Crystal, Symmetry, Case, experiment, Theory, Remark, Result
tetragonal V2Al5Ge (vanadium aluminum germanide), "P4/mmm, no. 123", -, -, r2SCAN meta-GGA, -, volume 14.6 Å³/atom
orthorhombic silicon diselenide, "Fdd2, no. 43", -, SiSe2 (Ibam): density = 3.65 g/cm³; SiSe2 (phase not stated): cohesive energy = 3.61 eV per atom (heats of formation), r²SCAN+rVV10, -, density 3.74 g/cm³; cohesive energy 3.90 eV/atom
orthorhombic Ba4Pt4CdZn2In, "P222, no. 16", -, -, DFT (PBEsol), -, bulk modulus 48 GPa
LiIn7Ge7O24(SO4), P1, -, -, HSE06 hybrid DFT, -, computed band gap 3.40 eV
trigonal La10O10TeSe4, "P-3m1, no. 164", -, -, r2SCAN meta-GGA, -, bulk modulus 95 GPa
monoclinic YBi6SbS12, "P21/m, no. 11", -, -, r²SCAN+rVV10, -, volume 24.4 Å³/atom
orthorhombic RbGeON, "Ima2, no. 46", Ga at the Ge position (Ga_{Ge}), -, "r²SCAN, against HSE06's band edges", -, "defect's acceptor level, above the valence-band top 1.44 eV; defect's deepest level, from the nearer band edge 1.44 eV"
orthorhombic lanthanum niobate, "Pnma, no. 62", -, LaNbO4 (C2/c): volume = 13.85 Å³/atom (diffraction), r²SCAN+rVV10, -, volume 13.8 Å³/atom
orthorhombic Ca2HgN (calcium mercury nitride), "Cmcm, no. 63", -, -, r²SCAN+rVV10, -, magnetic moment 0.00 μB/atom
Ba4Nb6O19, I23, -, -, r2SCAN meta-GGA, -, magnetic moment 0.00 μB/atom
orthorhombic Al2HfO5 (aluminum hafnium oxide), "Cmcm, no. 63", -, -, r²SCAN0, -, computed least direct gap 8.08 eV; density 5.96 g/cm³; energy above competing phases 108 meV/atom
α-lithium gallate, -, -, -, DD-r²SCANH with spin-orbit coupling, -, excess of the least direct gap over the band gap by DD-r2SCANH 0.21 eV
hexagonal Th-Ga compound ThGa3, "P63/mmc, no. 194", -, -, r2SCAN meta-GGA, -, computed band gap 0.00 eV
trigonal Mg2Zr6P9 (magnesium zirconium phosphide), "P-31m, no. 162", -, -, "a learned potential, on a structure that the potential relaxed and DFT didn't", -, "volume by a learned potential, on a structure that it relaxed and DFT didn't 19.37 Å³ per atom; formation energy by a learned potential, on a structure that it relaxed and DFT didn't -1.113 eV per atom; energy above rivals by a learned potential, on a structure that it relaxed and DFT didn't 148 meV per atom"
rhombohedral BeIn15As15Se, "R3m, no. 160", -, -, HSEsol, -, volume 26.9 Å³/atom
orthorhombic TiGe2O6, "Pmn21, no. 31", -, -, r2SCAN meta-GGA, -, density 5.51 g/cm³; energy above competing phases 9 meV/atom; cohesive energy 5.59 eV/atom
monoclinic GeSi4H2I, "C2/m, no. 12", -, -, HSE06 hybrid DFT, -, computed band gap 1.82 eV
SrMo2(PO4)3, P-1, -, -, r²SCAN+U, -, largest atomic moment 1.77 μB; magnetisation 0.00 T; lead of parallel spins over the best other order -5 meV per magnetic atom
YCo2B4, Immm, -, -, r2SCAN meta-GGA, -, density 6.03 g/cm³; energy above competing phases 238 meV/atom; cohesive energy 5.75 eV/atom; states at Fermi level 0.35 per eV per atom
tetragonal La-Au-Al compound LaAuAl3(100) slab, "I4mm, no. 107", -, -, r2SCAN meta-GGA, -, surface energy 1.31 J/m2
cubic Ti13Re3Pt16N6 (titanium rhenium platinum nitride), "Pm-3m, no. 221", (100) surface, -, r2SCAN meta-GGA, -, surface energy 2.19 J/m2
Nb2C, P-3m1, -, "Nb2C (α, orthorhombic): formation enthalpy = -186.3 kJ/mol", r²SCAN+rVV10, -, formation energy -0.59 eV/atom
Fe3TiN4, R-3m, -, -, OFR2, -, largest atomic moment 3.08 μB; magnetisation 0.00 T; size of the spin polarisation at Fermi level 0.00 %; lead of parallel spins over the best other order -6 meV per magnetic atom
monoclinic Gd8CuGa7O24 (gadolinium copper gallium oxide), "P21/c, no. 14", -, -, r2SCAN meta-GGA, the magnetic order is undecided, largest atomic moment 6.86 μB; magnetisation 0.68 T; lead of parallel spins over the best other order -4 meV per magnetic atom